formula; space group; system; functional; remark; result; measured
perovskite O3SrV; -; [110]–[001] shear strain: +2.25%; MACE-MPA-0 (machine-learned potential); -; "ΔE vs. the undeformed cell 1.645 meV atom⁻¹; shear stress τ 1.943 GPa"; -
ordered In0.5Ga1.5Se2Te; Cm; -; PET-OMAD-S+D3(BJ) (machine-learned potential); -; lowest q = 0 optical phonon frequency ν_opt (minus sign if imaginary) 35.02 cm^-1; -
ordered Cs0.5Rb0.5H; P4/mmm; -; AM05; -; cell volume per atom 25.3 Å3/atom; -
GaIr2Mn; P4/mmm; parallel spin alignment; DFT (PBEsol); -; "a-axis lattice constant 4.232 angstrom; lattice constant c 3.035 angstrom; density ρ 15.55 g/cm³; mean NN distance 2.604 angstrom"; -
ordered In0.8Al0.2P0.6Sb0.4; Imm2; -; DFT (PBEsol); -; elastic-constant Debye temperature T_D 259.4 K; -
CdF3Na; R3c; -; HSE06 hybrid DFT; -; calculated band gap E_g 5.51 eV; -
Cd2Pb3S5; I4/mmm; -; r²SCAN+rVV10; -; average electron effective mass 0.26 m0; -
Ag2F8Sr; I422; -; PET-MAD-S 1.6 (machine-learned potential); -; compression modulus 31 GPa; -
CaO3Pt; P63/mmc; -; r2SCAN meta-GGA; -; E_f -1.53 eV per atom; -
CoHfMnRh; F-43m; -; PET-OMat-S (machine-learned potential); -; "polycrystalline P-wave velocity 4.634 km/s; polycrystalline transverse sound velocity 2.433 km/s; elastic-constant Debye temperature T_D 329.3 K"; -
CdNi3; Pmm2; -; PBEsol+DMFT; -; "highest long-lived on-site d-electron moment in the paramagnetic (PM) phase 0.299 Bohr magnetons; maximum short-time (τ = 0) d-shell moment 1.021 Bohr magnetons; mass enhancement m*/m 2.225"; -
ordered Sc0.125Al0.75Ga0.125N; P3m1; +2.4% axial strain in the [0001] direction; r2SCAN meta-GGA; -; "median energy of optical excitations 8.583 eV; ΔE vs. the undeformed cell 6.138 meV atom⁻¹; applied uniaxial stress (σ > 0 for tension) 7.774 GPa"; -
BaLaNO; Pca21; -; MACE-MPA-0 (machine-learned potential); doubtful: it relaxed to a cell whose proportions differ from the given one's by over 8%; lowest q = 0 optical phonon frequency ν_opt (minus sign if imaginary) 48.87 cm^-1; -
Cu4Nb; R-3m; -; r2SCAN meta-GGA; -; E_f 0.15 eV per atom; -
AgTi4; R-3m; -; r²SCAN+D3(BJ); -; density of states N(E) averaged over approximately E_F ± 0.2 eV 1.210 states/eV per atom; -
AgBaCuSb2; P4/nmm; -; PET-MAD-S 1.6 (machine-learned potential); without LO-TO splitting; maximum zone-center phonon frequency (no LO-TO splitting) 178 cm^-1; -
Cr7Pt; I4/mmm; -; MACE-MPA-0 (machine-learned potential); without LO-TO splitting; maximum zone-center phonon frequency (no LO-TO splitting) 266 cm^-1; -
SeTe2; P63mc; initial structure: P63mc; HSE06+D3(BJ); -; calculated band gap E_g 0.79 eV; -
wurtzite BP; -; [1-100]–[11-20] shear strain: +4.5%; r2SCAN meta-GGA; -; average electron effective mass 0.31 m0; unstrained BP (zincblende, F-43m): electron mass 0.67 m_e (300 K)
C18H12N2S2; P-1; -; r²SCAN+D3(BJ); -; cell volume per atom 10.4 Å3/atom; -
CF5NS2; P-1; +1% biaxial strain in the (100) plane; HSE06+D3; -; cell volume per atom 15.8 Å3/atom; unstrained CF5NS2 (P-1): volume 15.72 Å³/atom (diffraction)
BaNb2O6; Pmma; (010) plane strained biaxially by +1.6%; r2SCAN meta-GGA; -; cell volume per atom 14.5 Å3/atom; unstrained BaNb2O6 (P21/c): volume 13.86 Å³/atom (diffraction)
SSb4Sc5; I4/mmm; -; DFT (PBEsol); -; lowest q = 0 optical phonon frequency ν_opt (minus sign if imaginary) 42.07 cm^-1; -
CaHg2MgS7Zn3; Cm; pressure: 1.5 GPa; HSE06 hybrid DFT; -; "longest S bond length in the first coordination shell 2.680 angstrom; ΔV/V -2.345 %"; -
CoIr7Pd4; C2; -; DFT (PBEsol); -; net magnetic moment μ 0.22 μB per atom; -
InK2O4Sc; P-6m2; (0001) plane strained biaxially by +2%; HSE06 hybrid DFT; -; cell volume per atom 14.6 Å3/atom; -
Fe3MnNiPd3; Pmm2; (001) plane strained biaxially by +2.4%; r2SCAN meta-GGA; -; cell volume per atom 13.8 Å3/atom; -
SiCl4; I-43m; at 1.5 GPa; rev-vdW-DF2; -; calculated lowest direct band-gap energy E_dir 5.546 eV; -
NiAs-type AuSn; -; -1.5% axial strain in the [0001] direction; r2SCAN meta-GGA; -; "a-axis lattice constant 4.380 angstrom; lattice constant c 5.501 angstrom; density ρ 11.47 g/cm³; mean NN distance 2.814 angstrom; shortest Au–neighbor distance in the first coordination shell 2.750 angstrom; longest Au bond length in the first coordination shell 2.878 angstrom"; unstrained AuSn (NiAs type, P63/mmc): a = 4.328 Å, density 11.6 g/cm³
MoNbSe4; Pm; -; rVV10; -; E_f -0.69 eV per atom; -
Cu2FeMnTe4; P-42m; -; BEEF-vdW; -; net magnetic moment μ 0.00 μB per atom; -
Cl3H4PPb; R3; -; HSE06 hybrid DFT; -; calculated lowest direct band-gap energy E_dir 2.684 eV; -